Simulation summary

| compound | space group | system | measured | method | remark | magnetic moment [μB per atom] |
|---|---|---|---|---|---|---|
| Heusler MnCo2Si | Fm-3m | +3% biaxial strain in the (110) plane | unstrained MnCo2Si (L2_1 Heusler, Fm-3m): saturation moment per atom = 1.25 μB | v2-sregTM | - | 1.25 |
| orthorhombic Zr2Hf2CoIrSi4 | C222, no. 21 | - | - | HSE06 hybrid DFT | - | 0.19 |
| orthorhombic Ni2PdO4 | Cmmm, no. 65 | - | - | r2SCAN-L | - | 0.00 |
| monoclinic VCdBr4 | C2/m, no. 12 | - | - | r2SCAN0 | - | 0.50 |
| Co2Ag3 | R-3m | - | - | AM05 | - | 0.70 |
| cubic Mn3Cu | Pm-3m, no. 221 | on the lattice of Mn3Pt | - | optB86b-vdW | - | 0.00 |
| monoclinic K3CrMo2O6 | C2/m, no. 12 | - | - | vdW-DF-C09 | not the ground state | 0.25 |
| tetragonal EuNiGe3 | I4mm, no. 107 | - | saturation moment per atom = 1.4 μB (BaNiSn3-type tetragonal, single crystal, in a saturating field, 1.8 K, single-crystal magnetisation) | DFT (PBEsol) | - | 1.35 |
| TaVMoS6 | P3m1 | - | - | DFT (PBEsol) | - | 0.09 |
| tetragonal Ti3MnFe2 | P4/mmm, no. 123 | at 8 GPa | - | DFT (PBEsol) | - | 0.04 |
| 2H-vanadium ditelluride | P63/mmc, no. 194 | on the lattice of MoTe2 | - | HSE03 | - | 0.33 |
| tetragonal VCo3Al2 | P4/mmm, no. 123 | +2.4% uniaxial strain along [001], other dimensions held | - | PBEsol+SOC | - | 0.36 |
| trigonal ZrNb2ReS8 | P3m1, no. 156 | +1.6% biaxial strain in the (0001) plane, other dimensions held | - | vdW-DF | doubtful: a missing or small moment may come from starting with too little spin, or none | 0.00 |
| rhombohedral VGaF6 | R-3, no. 148 | +0.75% biaxial strain in the (0001) plane | - | r2SCAN meta-GGA | - | 0.25 |
| trigonal SrGdAu2Ga2 | P-3m1, no. 164 | - | - | DFT-LDA | - | 1.18 |
| trigonal cerium oxytelluride | P-3m1, no. 164 | - | - | TM | - | 0.40 |